Q: What does PBE0 give for brookite (TiO<sub>2</sub>) (+1.6% biaxial strain in the (010) plane)?
A: The calculated E<sub>g</sub>^dir is 4.534 eV.
Experimentally, unstrained TiO2 (brookite, Pbca) has a band gap of 3.2 eV (approximate).

Q: What does PBEsol give for tetragonal SnK<sub>2</sub>Cl<sub>6</sub>?
A: The calculated E<sub>g</sub>^dir is 2.667 eV.

Q: What does rev-vdW-DF2 give for MoWSTe<sub>3</sub> (No. 156) (-2% uniaxial strain along [11-20])?
A: The energy difference ΔE with respect to the unstrained lattice is 4.629 meV/atom and the uniaxial normal stress (compression negative) is -3.182 GPa.

Task: estimate the rev-vdW-DF2 result for copper cadmium arsenide (CuCd<sub>4</sub>As<sub>3</sub>) (No. 187).
Answer: calculated E<sub>g</sub> 0.0 eV

Q: What does PBEsol give for intermetallic YNb (No. 8)?
A: The formation energy is 0.3 eV per atom.

Task: estimate the r2SCAN result for tantalum tungsten nitride (TaW<sub>2</sub>N<sub>3</sub>) (No. 8) (on the lattice of TaNb2N3).
Answer: mean density of states in a window of roughly ±0.2 eV centred on E<sub>F</sub> 0.440 states/eV per atom

Q: What does PBEsol+SOC give for intermetallic Ni<sub>2</sub>CuSn (No. 216) (at 4.5 GPa)?
A: The mean density of states in a window of roughly ±0.2 eV centred on E<sub>F</sub> is 0.541 states/eV per atom and the mean Fermi velocity ⟨v<sub>F</sub>⟩ is 6.268 10⁵ m/s.

Task: estimate the PBE result for a sheet of Mo2ReS5Se.
Answer: mean density of states in a window of roughly ±0.2 eV centred on E<sub>F</sub> 0.441 states/eV per atom

Task: estimate the PBE result for D03 GaFe<sub>3</sub>.
Answer: atomic volume 12 A^3/atom
When GaFe3 (Pm-3m) is measured, the volume is 12.67 Å³/atom (diffraction).

Task: estimate the SevenNet-0 (machine-learned potential) result for MnGeO<sub>3</sub> ilmenite.
Answer: atomic volume 11 A^3/atom
Measurements on MnGeO3 (Pbca) find a volume of 12.07 Å³/atom (diffraction).

Q: What does MACE-MPA-0 (machine-learned potential) give for MgGe<sub>2</sub>TeO<sub>6</sub> (No. 225)?
A: The atomic volume is 12 A^3/atom.

Q: What does LDA give for intermetallic Fe<sub>5</sub>Co<sub>3</sub>Pd<sub>2</sub> (No. 123)?
A: The magnetic moment is 1.9 μB/atom.

Q: What does PBEsol give for Ba2CaReS6 (I4/m) (-1% uniaxial strain along [001])?
A: The mean density of states in a window of roughly ±0.2 eV centred on E<sub>F</sub> is 0.486 states/eV per atom, the energy difference ΔE with respect to the unstrained lattice is 0.566 meV/atom and the uniaxial normal stress (compression negative) is -0.780 GPa.

Task: estimate the PBEsol result for Fe2CoMn (P2/m).
Answer: average of the 8 shortest interatomic distances from the Mn site 2.410 Å

Task: estimate the PBE+U result for vanadium cadmium oxide (V<sub>4</sub>CdO<sub>8</sub>) (No. 12).
Answer: atomic volume 13 A^3/atom

Task: estimate the rev-vdW-DF2 result for GeSb<sub>2</sub>SeTe<sub>3</sub> (No. 8) (-3% biaxial strain in the (010) plane, other dimensions held).
Answer: avg. NN distance r<sub>NN</sub> 2.872 Å, shortest center-to-vertex distance in the Te coordination polyhedron 2.810 Å and first-shell Te bond distance (max.) 3.187 Å

Task: estimate the r2SCAN result for hafnium titanium carbide (Hf<sub>3</sub>Ti<sub>3</sub>C<sub>4</sub>) (No. 156) (at 4 GPa).
Answer: cell length a 3.163 Å, lattice constant c 15.59 Å, D<sub>calc</sub> 8.941 g/cm³, avg. NN distance r<sub>NN</sub> 2.151 Å, shortest center-to-vertex distance in the Hf coordination polyhedron 2.180 Å and first-shell Hf bond distance (max.) 2.312 Å

Task: estimate the LDA result for Ba2IrO4 (I4/mmm) (-1.5% uniaxial strain along [100]) (remark: without LO-TO splitting).
Answer: highest Γ-point phonon frequency 695 cm⁻¹

Task: estimate the PBEsol result for intermetallic CoNi<sub>2</sub>Sn<sub>6</sub> (No. 139) (-0.8% biaxial strain in the (001) plane).
Answer: mean density of states in a window of roughly ±0.2 eV centred on E<sub>F</sub> 0.393 states/eV per atom, energy difference ΔE with respect to the unstrained lattice 1.583 meV/atom and mean biaxial stress (tension positive) -1.454 GPa

Q: What does r2SCAN give for Sn<sub>2</sub>Si<sub>4</sub>C<sub>5</sub>Ge (No. 156) (+2.4% biaxial strain in the (10-10) plane)?
A: The mean density of states in a window of roughly ±0.4 eV centred on E<sub>F</sub> is 0.120 states/eV per atom, the energy difference ΔE with respect to the unstrained lattice is 16.99 meV/atom and the mean biaxial stress (tension positive) is 8.004 GPa.

Task: estimate the HSE06@PBE result for Zn4Se2STe (Pm).
Answer: calculated E<sub>g</sub>^dir 1.708 eV

Task: estimate the PBEsol result for intermetallic MnCoPdNi (No. 25) (+3% biaxial strain in the (001) plane) (remark: doubtful).
Answer: energy difference ΔE with respect to the unstrained lattice 23.33 meV/atom

Task: estimate the r2SCAN result for Sn2Si3GeP8 (Pm).
Answer: atomic volume 23 A^3/atom

Task: estimate the AM05 result for hafnium niobium nitride (HfNbN<sub>2</sub>) (No. 10).
Answer: mean density of states in a window of roughly ±0.4 eV centred on E<sub>F</sub> 0.428 states/eV per atom

Q: What does PBEsol give for GaIn<sub>2</sub>P<sub>2</sub>As (No. 119)?
A: The cell length a is 4.090 Å, the lattice constant c is 17.50 Å, the D<sub>calc</sub> is 4.948 g/cm³ and the avg. NN distance r<sub>NN</sub> is 2.483 Å.

Task: estimate the PBE+U result for titanium vanadium oxide (TiVO<sub>4</sub>) (No. 11).
Answer: effective mass of electrons 1.41 m0

Task: estimate the PBE result for YSc2In2N5 (Immm) (remark: doubtful).
Answer: static dielectric constant κ 61

Q: What does PET-OMat-S (machine-learned potential) give for Zn<sub>5</sub>HgSe<sub>2</sub>Te<sub>4</sub> (No. 156)?
A: The Voigt–Reuss–Hill shear modulus is 20.05 GPa, the Hill-averaged Young's modulus is 52.15 GPa, the elastic stiffness c11 is 71.42 GPa, the elastic stiffness c12 is 33.45 GPa, the elastic stiffness c13 is 23.87 GPa and the elastic stiffness c33 is 87.41 GPa.

Task: estimate the PBE result for aluminum arsenide (AlAs).
Answer: calculated E<sub>g</sub>^dir 1.760 eV
Experiment gives it a smallest direct gap of 3.0 eV (298 K).

Task: estimate the HSE06@PBE result for LiO (P-62m).
Answer: calculated E<sub>g</sub> 4.2 eV
Measurements on LiO (P63/mmc) find an optical gap of 3.0 eV (powder, 295 K, UV/Vis diffuse reflectance).

Task: estimate the PBE result for intermetallic Ti<sub>2</sub>GaAl (No. 47) (-1% biaxial strain in the (001) plane).
Answer: mean density of states in a window of roughly ±0.2 eV centred on E<sub>F</sub> 0.832 states/eV per atom, energy difference ΔE with respect to the unstrained lattice 2.769 meV/atom and mean biaxial stress (tension positive) -2.202 GPa

Q: What does r²SCAN0 give for cubic RbCdCl3 (Pm-3m)?
A: The calculated E<sub>g</sub> is 4.4 eV.